Simulation summary

compound & symmetry & system & theory & remark & result & observed \\
\hline
HfMoN2 & P-6m2 & at 8 GPa & DFT (r2SCAN) & - & unit cell dimension a 3.126 Å; c-axis length 10.16 Å; density 11.68 g/cc; mean nearest-neighbour distance 2.174 Å; minimum first-shell coordination distance d$_{min}$ of Mo 2.182 Å; distance from Mo to its farthest first-shell neighbor 2.219 Å & - \\
orthorhombic TaCuAgLiTe$_4$ & #16 & - & PET-OMAD-S (machine-learned potential) & - & volume per atom 29.9 Å^3/atom & - \\
cubic Pt$_3$Mo & #221 & - & PBEsol+SOC & - & theoretical energy gap 0.00 eV & - \\
cubic GaTl$_3$Ni$_4$Mn$_4$Nb$_4$ & #215 & same cell size and shape as Nb$_4$Mn$_4$Ni$_4$Al$_3$Ga & MACE-MPA-0 (machine-learned potential) & - & bulk elastic modulus 229 GPa & - \\
chalcopyrite SnCdP$_2$ & #122 & (100) in-plane biaxial strain of +2%, no out-of-plane cell relaxation & hybrid DFT (HSE06) & - & mean nearest-neighbour distance 2.564 Å; minimum first-shell coordination distance d$_{min}$ of P 2.544 Å; distance from P to its farthest first-shell neighbor 2.621 Å & - \\
rhombohedral Hg$_2$CdS$_2$Se & #160 & - & hybrid DFT (HSE06) & - & theoretical energy gap 0.67 eV & - \\
tetragonal CrLiKO$_4$ & #82 & (001)-plane biaxial strain: +1% & PET-MAD-S 1.6 (machine-learned potential) & - & volume per atom 17.3 Å^3/atom & unstrained CrLiKO4 (Pna21): volume 15.01 Å³/atom (diffraction) \\
monoclinic Sn$_2$GeSe$_3$ & #12 & C2/m ordering & PET-MAD-S 1.6 (machine-learned potential) & - & volume per atom 25.9 Å^3/atom & - \\
orthorhombic RuTa & #63 & same cell size and shape as TaCu & DFT (LDA) & - & electronic density of states near the Fermi level (within about 0.2 eV) 1.037 states/eV per atom & - \\
C2H6Hg & P21/c & - & r2SCAN+D3(BJ)-ATM+SOC & - & theoretical minimum direct energy gap 4.485 eV & - \\
Ga5P3As2 & C2 & - & DFT (r2SCAN) & - & volume per atom 21.2 Å^3/atom & - \\
trigonal Ta$_2$SiSeTe & #156 & -1% uniaxial deformation along [1-100] & r2SCAN+D3(BJ) & - & strain averaged over the two transverse directions 0.246 % & - \\
Sc2RuCu & Fm-3m & - & HLE17 & - & electronic density of states near the Fermi level (within about 0.2 eV) 0.622 states/eV per atom; mean Fermi speed 4.632 10⁵ m/s & - \\
CoWAs2 & P63/mmc & - & hybrid DFT (HSE06) & - & bulk elastic modulus 201 GPa & - \\
trigonal Zn$_7$MgO$_8$ & #156 & - & DFT (LDA) & doubtful: it includes the strain energy of another functional's geometry & formation enthalpy -1.92 eV/atom & - \\
Pt4Cu3Al & I4/mmm & +1% biaxial strain in the (001) plane & DFT (r2SCAN) & - & theoretical energy gap 0.00 eV & - \\
tetragonal Hg$_4$MgSe$_2$Te$_3$ & #119 & - & SG4 & - & transverse sound velocity v$_t$ of the polycrystalline aggregate 1.316 km s⁻¹; elastic Debye temperature θ$_D$ 139.1 K & - \\
orthorhombic Sn$_2$CoCu$_4$Ag & #25 & - & DFT (PBEsol) & - & electronic density of states near the Fermi level (within about 0.2 eV) 0.553 states/eV per atom; spin polarization around the Fermi energy -21.88 %; largest local magnetic moment (spin contribution) 0.523 μB & - \\
tetragonal Zr$_5$Te$_4$ & #87 & (001)-plane biaxial strain: -1.5% & DFT (r2SCAN) & - & strain along the (001) plane normal 1.151 % & - \\
trigonal GaVMoC & #164 & - & RPA@r2SCAN & - & formation enthalpy -0.35 eV/atom & - \\
rhombohedral InCuSe$_2$ & #166 & (0001)-plane biaxial strain: -1.5% & DFT (PBEsol) & - & electronic density of states near the Fermi level (within about 0.2 eV) 0.496 states/eV per atom; mean Fermi speed 5.072 10⁵ m/s; E$_{strain}$ 3.336 meV atom⁻¹; mean in-plane normal stress in the tension-positive convention -1.915 GPa & - \\
tetragonal Hf$_6$Ta & #139 & - & HISS & - & volume per atom 22.3 Å^3/atom & - \\
InSe & I4/mmm & -3% biaxial strain in the (110) plane & PET-MAD-S 1.6 (machine-learned potential) & - & volume per atom 23.9 Å^3/atom & - \\
orthorhombic Sc$_4$Sb$_3$Se & #25 & - & PET-OMat-S (machine-learned potential) & - & formation enthalpy -1.08 eV/atom & - \\
AuAg$_2$Te$_2$ & C2/m & - & hybrid DFT (HSE06) & doubtful: it includes the strain energy of another functional's geometry & formation enthalpy -0.02 eV/atom & - \\
trigonal ZnCd$_5$S$_3$Se$_3$ & #156 & (10-10)-plane biaxial strain: -1.5% & DFT (r2SCAN) & - & volume per atom 25.8 Å^3/atom & - \\
monoclinic Si$_2$SSe$_3$ & #12 & C2/m-ordered, unlike-pair fraction 0% & r2SCAN+D3(BJ) & - & volume per atom 27.1 Å^3/atom & - \\
LaF3 & P63/mmc & - & GW (G0W0 from PBEsol) & - & theoretical energy gap 10.69 eV & LaF3 (P-3c1): band gap 10.0 eV (approximate) \\
hexagonal WSi$_2$ & #180 & +2% uniaxial deformation along [0001] & DFT (PBEsol) & - & volume per atom 13.5 Å^3/atom & unstrained WSi2 (I4/mmm): volume 13.48 Å³/atom (diffraction) \\
B2 CoFe & Pm-3m & - & mTASK & - & net spin moment 2.46 Bohr magnetons per atom & saturation moment per atom 2.42 μB (magnetization) \\
monoclinic NiZr$_2$HfSi$_4$ & #6 & - & DFT (r2SCAN) & - & mean distance d$_{avg}$ of the 9 nearest atoms from the Zr site 2.820 Å & - \\
monoclinic PbCuSiP$_3$ & #8 & - & DFT (PBEsol) & - & theoretical energy gap 0.00 eV & - \\